{"compound": "CrPS4", "system": "sheet, -1% biaxial strain in its plane", "method": "DFT (PBEsol)", "largest spin moment on one atom [μB]": 2.595, "energy relative to the unstrained cell [meV/atom]": 1.837, "mean in-plane stress, positive in tension [N/m]": -0.758}
{"compound": "Nb2CN", "space_group": "Pmmn", "system": "+2% strain along [001], no Poisson relaxation", "method": "PW91", "density of states within about 0.2 eV of the Fermi level [states/eV per atom]": 0.423}
{"compound": "HfZrSe4", "system": "sheet, +3% uniaxial strain along a shortest lattice vector", "method": "r2SCAN meta-GGA", "remark": "without LO-TO splitting", "highest zone-center phonon frequency [cm-1]": 243}
{"compound": "MgCu", "space_group": "Pm-3m", "method": "r2SCAN meta-GGA", "volume [Å³/atom]": 15.1}
{"compound": "ordered CdS0.5Se0.25Te0.25", "space_group": "Cm", "system": "uniaxial strain ε = +1.5% along [010]", "method": "DFT (PBEsol)", "longest distance from Cd to its first shell of neighbours [Å]": 2.771, "mean transverse strain [%]": -0.555}
{"compound": "ordered ZnGe0.5Si0.5N2", "space_group": "P2_1", "system": "uniaxial strain ε = -3% along [100]", "method": "MACE-MPA-0 (machine-learned potential)", "volume [Å³/atom]": 11.1}
{"compound": "Fe3Co3O8", "space_group": "R-3m", "method": "PBE+U", "lattice constant a [Å]": 5.974, "lattice constant c [Å]": 14.49}
{"compound": "ordered PbS0.25Se0.5Te0.25", "space_group": "C2/m", "system": "uniaxial strain ε = -1% along [010]", "method": "LDA (VWN)", "remark": "doubtful: the gap is so narrow that the bands may be inverted", "hole mass (harmonic mean over directions) [m_e]": 0.106}
{"compound": "InAlP2", "space_group": "R3m", "method": "HSE03", "calculated smallest direct gap [eV]": 2.090, "measured": "In0.5Al0.5P (zincblende random alloy, F-43m): smallest direct gap = 2.6 eV (film, low-temperature optical absorption)"}
{"compound": "sodium tungstate (Na2WO4)", "space_group": "Cmcm", "method": "PET-OMat-S (machine-learned potential)", "volume [Å³/atom]": 16.0, "measured": "Na2WO4 (Fd-3m): volume = 13.59 Å³/atom (298 K, diffraction)"}
{"compound": "InPd2Sr2", "space_group": "C2/c", "method": "DFT (PBEsol)", "formation energy [eV/atom]": -0.65}
{"compound": "GaBP2", "space_group": "R3m", "system": "+1.6% biaxial strain in the (0001) plane", "method": "DFT (PBE)", "hole mass (harmonic mean over directions) [m_e]": 0.249, "energy relative to the unstrained cell [meV/atom]": 5.675, "mean in-plane stress, positive in tension [GPa]": 3.467}
{"compound": "HfBaO2F2", "space_group": "R3m", "system": "P = 3 GPa", "method": "DFT (PBE)", "volume [Å³/atom]": 14.5}
{"compound": "Zn2MgO3", "space_group": "P-3m1", "method": "HSE06@PBE", "calculated band gap [eV]": 3.74, "measured": "Zn2MgO3 (alloy, P63mc): band gap = 3.99 eV (film, optical transmission)"}
{"compound": "MnNbN", "space_group": "I4_1md", "method": "PET-OMat-S (machine-learned potential)", "remark": "doubtful: it relaxed to a cell whose proportions differ from the given one's by over 8%; without LO-TO splitting", "highest zone-center phonon frequency [cm-1]": 607}
{"compound": "Al2Ga4P3Sb3", "space_group": "Pmm2", "method": "PBE+D3(BJ)", "remark": "doubtful: the gap is so narrow that the bands may be inverted", "mean electron effective mass [m_e]": 0.15}
{"compound": "ReSTe", "space_group": "P-3m1", "method": "SevenNet-0 (machine-learned potential)", "remark": "doubtful: it includes the strain energy of another functional's geometry", "formation energy [eV/atom]": -0.03}
{"compound": "ordered HgS0.5Te0.5", "space_group": "P3m1", "method": "SevenNet-0 (machine-learned potential)", "bulk modulus [GPa]": 37}
{"compound": "Al3PAs2", "space_group": "I-4m2", "method": "GFN1-xTB (tight binding)", "remark": "without LO-TO splitting", "highest zone-center phonon frequency [cm-1]": 401}
{"compound": "sodium chloride (NaCl)", "method": "DFT (PBEsol)", "static dielectric constant": 5.9, "measured": "static permittivity = 5.9 (halite, 100 Hz to 10 MHz)"}
{"compound": "potassium nonachlorodimolybdate(III) (K3Mo2Cl9)", "space_group": "P6_3/mmc", "system": "biaxial ε∥ = +1.2%, (0001) plane", "method": "MACE-MPA-0+D3(BJ) (machine-learned potential)", "energy relative to the unstrained cell [meV/atom]": 0.880, "mean in-plane stress, positive in tension [GPa]": 0.433}
{"compound": "ordered AlP0.5As0.5", "space_group": "R3m", "method": "DFT (PBEsol)", "lowest optical phonon at the zone centre (negative if imaginary) [cm⁻¹]": 85.47, "mean electronic relative permittivity": 8.937}
{"compound": "ordered In0.5Ga0.5P0.5As0.5", "space_group": "P3m1", "system": "biaxial ε∥ = +1%, (0001) plane", "method": "DFT (PBE)", "volume [Å³/atom]": 25.5}
{"compound": "4H-silicon carbide", "space_group": "P6_3mc", "system": "biaxial ε∥ = +4.5%, (0001) plane", "method": "SevenNet-0 (machine-learned potential)", "energy relative to the unstrained cell [meV/atom]": 59.04, "mean in-plane stress, positive in tension [GPa]": 18.99}